Simulation summary

When Bi substituting for Te in Ga2TeSe (space group P63mc) (under +0.8% of biaxial strain in the (0001) plane, 1 in 8) is calculated with rev-vdW-DF2, the theoretical gap between filled and empty levels is 0.000 eV and the theoretical widest gap near the Fermi level is 0.201 eV. When GaTe0.5Se0.5 (alloy, monoclinic, C2/m) is measured, the band gap is 1.8 eV (nanostructure, photoluminescence). When Si on the Ge site (Si_Ge) in Ba5 Bi1 Ge2 (space group Fmmm) (on 1 of 8 sublattice sites) is calculated with LDA (remark: doubtful: it includes the strain energy of another functional's geometry), the substitution energy is 0.5 eV. We ran HSE12 on Mg1 S1 Se1 Zn1 (space group Pm) and found that its theoretical widest gap near the Fermi level is 3.395 eV and its theoretical gap between filled and empty levels is 3.395 eV. We ran HSE06 on the (100) surface of LaNi2GeN (space group Cmcm) (3.7 Å film) and found that its theoretical band gap is 0.0 eV. We ran HSE06 on Fe2 Ni1 Pt3(110) surface (space group P4/mmm) (t_film = 5.7 Å) (remark: doubtful: it includes the strain energy of another functional's geometry) and found that its surface energy is 1.9 J/m2. When Br on the S site (Br_S) (site 2 of 2) in TaS2 (tantalum disulphide) (space group R-3m) (on 1 of 16 sublattice sites) is calculated with rVV10, the density of states within about 0.4 eV of the Fermi level is 0.498 states/eV per atom. When Be on the N site (Be_N) in pyrite-type SiN2 (on 1 of 32 sublattice sites) is calculated with PBEsol, the net spin moment of the cell is 1 μB and the largest spin moment on one atom is 0.084 μB. We ran r2SCAN+D3(BJ)-ATM on Sb on the Zn site (Sb_Zn) (site 1 of 8) in ordered ZnS0.5Te0.5 (space group P3m1) (on 1 of 24 sublattice sites) and found that its theoretical widest gap near the Fermi level is 0.594 eV and its theoretical gap between filled and empty levels is 0.000 eV. In experiments on undoped ZnS0.5Te0.5 (alloy), the band gap is 2.36 eV. When a neutral S interstitial (S_i) in S7 Y5 (space group C2/m) (supercell size: 36 atoms) is calculated with r²SCAN, the density of states within about 0.4 eV of the Fermi level is 0.093 states/eV per atom. When Au on the Pt site (Au_Pt) in Al1 Ca1 Pt1 Sr1 (space group R3m) (25% Au-doped) is calculated with rMS-RPBEl, the density of states within about 0.4 eV of the Fermi level is 0.780 states/eV per atom. We ran r²SCAN on Ca6 F1 N1 Si1 Sn1 (space group F-43m) and found that its onset of strong absorption (10 per μm) is 1.189 eV, its reflectance at 589 nm is 36.34 %, its refractive index at 589 nm is 3.492, its extinction coefficient at 589 nm is 1.328, its refractive index at 193 nm is 0.903 and its extinction coefficient at 193 nm is 1.676. When the (010) surface of Ba2Pt2In (space group C2/c) (9.3 Å film) is calculated with HSE06 (remark: doubtful: it includes the strain energy of another functional's geometry), the surface energy is 0.8 J/m2.